First-principles data

lithium silver fluoride (Li₂AgF₃) (P-3m1) (under 6 GPa) was studied in PET-OMAD-S (machine-learned potential), where its volume equals 9.2 Å³/atom.

calcium bismuth iodide (Ca₂BiI) (R-3m) was studied in MACE-MPA-0 (machine-learned potential), where its volume equals 37.3 Å³/atom.

Within DFT (LDA), lead bismuth niobium oxide (Pb₂BiNbO₆) (C2/m) is found to have a volume of 14.3 Å³/atom.

C10F8 (P21/c) (+1.6% uniaxial strain along [010]) was studied in HSE06+D3(BJ), where its volume equals 12.8 Å³/atom. As measured, unstrained C10F8 (P21/c) has a volume of 11.76 Å³/atom (100 K, diffraction).